Computed values

Q: What does HSE06 give for Ca3BeCdAs2S2 (space group R-3m)?
A: The calculated band gap Eg is 1.28 eV.

Q: What does PBEsol give for Ti7S8 (space group Amm2)?
A: The incompressibility is 110 GPa.

Task: estimate the HSE06 result for Zn2Sn5P8 (space group P-42m).
Answer: calculated band gap Eg 1.34 eV

Task: estimate the r2SCAN result for Zr2Sb2O7 (space group C2/c).
Answer: formation energy -2.60 eV atom⁻¹

Q: What does r²SCAN+rVV10 give for the (111) surface plane of LaSCl (space group F-43m) (remark: may be polar)?
A: The surface energy σ is 0.65 J/m².

Task: estimate the r2SCAN result for the (001) surface plane of Li2Ca2ZnGeAs4 (space group C2/m).
Answer: surface energy σ 0.55 J/m²

Q: What does r2SCAN give for the (10-10) surface plane of ordered Zr0.5Ti0.5N (space group P6_3/mmc)?
A: The work function Φ is 3.37 eV.

Task: estimate the HSE06 result for RbKAl2Ta2O6F6 (space group Imm2).
Answer: calculated minimum direct band gap 5.93 eV

Q: What does r2SCAN give for LT-LiCoO2?
A: The volume is 7.9 Å³/atom.
In the lab, LiCoO2 (R-3m) shows a volume of 8.04 Å³/atom (298 K, diffraction).

Task: estimate the r2SCAN result for Ni3Rh (space group Pm-3m).
Answer: mass per unit volume 10.03 g cm⁻³, E_coh per atom 4.83 eV atom⁻¹ and total DOS at the Fermi energy 1.116 per eV per atom

Task: estimate the a learned potential, on a structure that the potential relaxed and DFT didn't result for V2F9 (space group P1).
Answer: mean atomic volume of the structure optimised with a machine-learned potential and not with DFT 12.24 Å³/atom, MLIP formation energy (MLIP-relaxed structure, no DFT relaxation) -2.690 eV atom⁻¹ and MLIP energy above competing phases (MLIP-relaxed structure, no DFT relaxation) 39 meV atom⁻¹

Task: estimate the r2SCAN result for Zr3Ni2Si3 (space group Pnma).
Answer: volume 16.6 Å³/atom

Task: estimate the r2SCAN result for In11(CN2)3N9 (space group P31m).
Answer: mass per unit volume 5.44 g cm⁻³, energy above the convex hull of competing phases 85 meV atom⁻¹ and E_coh per atom 4.17 eV atom⁻¹

Q: What does r2SCAN give for H in an interstitial position in Zn5InTe6 (space group R3m)?
A: The H–host binding energy for a single guest atom is -0.83 eV, the relaxation volume of one H interstitial is 23.0 Å^3 and the net cell magnetic moment change ΔM for one added H atom is 0.00 Bohr magnetons.

Q: What does r2SCAN give for AuInGa2As2Te2 (space group P-4m2)?
A: The formation energy is -0.31 eV atom⁻¹.

Q: What does r2SCAN give for PrO (space group Fm-3m)?
A: The volume is 16.4 Å³/atom.